Crystal & Symmetry & Case & Method & Remark & Result & measured \\
\hline
Na2FeO4 & Cmcm & -0.8% biaxial strain in the (001) plane & HSE06 & - & net spin moment 0.3 Bohr magnetons per atom & - \\
rhombohedral AlGaScInSe$_6$ & R3, rhombohedral & - & SevenNet-0 (machine-learned potential) & - & volume per atom 24 A^3/atom & - \\
orthorhombic TaTi$_3$Si$_8$ & C222, orthorhombic & - & PBEsol & - & E$_{form}$ -0.6 eV atom⁻¹ & - \\
monoclinic AlIn$_4$As$_3$Sb$_2$ & Cm, monoclinic & keeping the In$_4$AlP$_3$Sb$_2$ lattice & PBEsol & - & average nearest-neighbour interatomic distance 2.554 Å; average As-site bond length (4 nearest neighbors) 2.556 Å & - \\
tetragonal Zn$_2$Na$_2$CSe & P4mm, tetragonal & [001] axis strained uniaxially by -1.2% & PET-OMat-S (machine-learned potential) & - & strain energy 0.658 meV/atom; axial stress under uniaxial loading (tensile positive) -0.887 GPa & - \\
TiGeO4 & P63mc & on the lattice of TiSnO4 & SCAN & - & calculated E$_{gap}$ 3.6 eV & - \\
trigonal ReTaS$_3$Te & P3m1, trigonal & - & PBE+D3(BJ) & - & ρ$_{calc}$ 8.293 g cm⁻³; average nearest-neighbour interatomic distance 2.481 Å; lattice parameter a 3.350 Å; c-axis lattice parameter 12.17 Å; average Ta-site bond length (6 nearest neighbors) 2.612 Å & - \\
SrTiO3 & R3m & +0.75% biaxial strain in the (11-20) plane & LDA & - & calculated lowest direct band-gap energy E$_{dir}$ 2.274 eV & unstrained SrTiO3 (perovskite, Pm-3m): smallest direct gap = 3.75 eV (ellipsometry) \\
monoclinic ZrSi$_3$O$_8$ & C2, monoclinic & - & HSE06@PBE & - & calculated E$_{gap}$ 7.0 eV & - \\
ThReB4 & Cmmm & +1% biaxial strain in the (001) plane & r²SCAN & - & near-Fermi-level density of states (DOS, window half-width ≈ 0.4 eV) 0.241 states/eV per atom; strain energy 3.635 meV/atom; average of the two in-plane principal stresses (tension taken as positive) 5.092 GPa & - \\
β-AgLi & Pm$\bar{3}$m, cubic & - & PBE & doubtful & ⟨v$_F$⟩ 9.174 10⁵ m/s & - \\
orthorhombic AgMo & Cmmm, orthorhombic & +0.8% (001) biaxial strain & PBEsol & - & lattice parameter a 3.750 Å; b lattice parameter 3.774 Å; c-axis lattice parameter 4.466 Å; ρ$_{calc}$ 10.71 g cm⁻³; average nearest-neighbour interatomic distance 2.660 Å; minimum first-shell distance around Ag 2.660 Å & - \\
tetragonal GaFeMo & I4mm, tetragonal & [001] axis strained uniaxially by +2.4% & PBEsol & doubtful & lattice parameter a 2.808 Å; c-axis lattice parameter 9.901 Å; ρ$_{calc}$ 9.421 g cm⁻³; average nearest-neighbour interatomic distance 2.499 Å; minimum first-shell distance around Ga 2.481 Å; largest Ga–ligand distance in the first coordination shell 3.064 Å & - \\
Al$_2$TeSe & - & ultrathin sheet & HSE06 & doubtful & electron affinity (EA) 3.5 eV & - \\
trigonal Ga$_2$InP$_2$As & P3m1, trigonal & - & r²SCAN & - & CBM effective mass 0.08 m_0 & - \\
rhombohedral Ni$_4$CaO$_8$ & R$\bar{3}$m, rhombohedral & - & LDA & - & calculated E$_{gap}$ 0.0 eV & - \\